DFT results

tin dioxide [Fd-3m, No. 227] by GW (G0W0@PBEsol) => calculated minimum vertical band gap 3.751 eV; vs measured: SnO2 (rutile, P42/mnm): band gap = 3.5 eV
ScBN2 [Pmmn, No. 59], constrained to the AlBN2 lattice by DFT (LDA) => calculated minimum vertical band gap 1.027 eV
HgZnSe2 [P3m1, No. 156], +1.6% (10-10) biaxial strain by DFT (r2SCAN) (remark: doubtful: the gap is so narrow that the bands may be crossed or inverted) => calculated minimum vertical band gap 0.111 eV
elpasolite Cs2LiYCl6 [Fm-3m], -2.4% uniaxial strain along [001], other dimensions held by TASK => calculated minimum vertical band gap 6.500 eV; vs measured: unstrained Cs2LiYCl6 (Fm-3m): band gap = 7.5 eV (estimate from optical spectroscopy)